First-principles data

TlMgI$_{3}$ in Pm$\bar{3}$m was studied in r²SCAN, where its magnetic moment per atom equals 0.0 Bohr magnetons per atom.

Within r²SCAN, LiY$_{2}$CuTe$_{4}$ in Pmc2$_{1}$ is found to have a magnetic moment per atom of 0.0 Bohr magnetons per atom.

Within r²SCAN, Mn2Cu3Ge3 in P63/mcm is found to have an E$_{f}$ of 0.0 eV/atom.

Within r²SCAN, K2MgPdF6 in P4/mmm is found to have a ρ of 3.77 g/cm^3, a formation energy with respect to competing phases of 17 meV atom⁻¹ and a cohesive energy (E$_{coh}$) of 4.10 eV/atom.

AlCr$_{2}$AsO$_{8}$ in Imm2 was studied in r²SCAN, where its ρ equals 5.03 g/cm^3, its cohesive energy (E$_{coh}$) equals 5.17 eV/atom and its N(E$_{F}$) equals 0.111 per eV per atom.

Within r2SCAN+rVV10, BaCdAsF in P4/nmm is found to have a volume per atom of 23 A^3/atom.

Within r²SCAN, ScZnAl in P4$_{1}$22 is found to have a magnetic moment per atom of 0.0 Bohr magnetons per atom.

Within HSE, GaAl$_{3}$O$_{6}$ in R3 is found to have a computed E$_{g}$^dir of 6.91 eV. Measurements on GaAl3O6 (alloy, R-3c) find a band gap of 7.88 eV (film, XPS energy-loss onset).

emplectite (BiCuS$_{2}$) was studied in HSE06+D3, where its E$_{f}$ equals -0.4 eV/atom. When it is measured, the formation enthalpy is -138.2 kJ/mol (298 K, EMF).

Within r²SCAN, ZrGeO4 in I41/amd is found to have a magnetic moment per atom of 0.0 Bohr magnetons per atom.

Within r2SCAN+rVV10, Hf2Br3Cl3 in Cm is found to have a magnetic moment per atom of 0.0 Bohr magnetons per atom.

La2O2Se in P-3m1 was studied in r2SCAN+rVV10, where its volume per atom equals 21 A^3/atom. In experiments on it, the volume is 20.44 Å³/atom (diffraction).

Within r²SCAN, CuMg2Mn3O8 in Cm is found to have a ρ of 4.67 g/cm^3.

Ho3Mg3CuGa2 in P-62m (element: H) was studied in r²SCAN (remark: 4f levels left out), where its average H binding energy at interstitial sites equals 0.47 eV/atom, its relative volume change on filling with hydrogen equals -0.2 %, its moles of H atoms taken up per mole of host formula units equals 1, its energy above the convex hull of competing phases when fully loaded with hydrogen equals 33 meV atom⁻¹ and its unsigned volume change on hydrogen uptake, per atom taken up equals 0.4 Å³.

Eu$_{2}$AlF$_{7}$ in C2/m was studied in GGA-PBE, where its ρ equals 5.24 g/cm^3, its formation energy with respect to competing phases equals 11 meV atom⁻¹ and its cohesive energy (E$_{coh}$) equals 5.21 eV/atom.

Li$_{2}$NpO$_{3}$ in Cmmm was studied in r²SCAN, where its largest site-resolved magnetic moment equals 2.59 Bohr magnetons, its μ_0M_s equals 0.00 T and its energy of the lowest non-ferromagnetic order relative to the ferromagnetic state equals -2 meV per magnetic atom.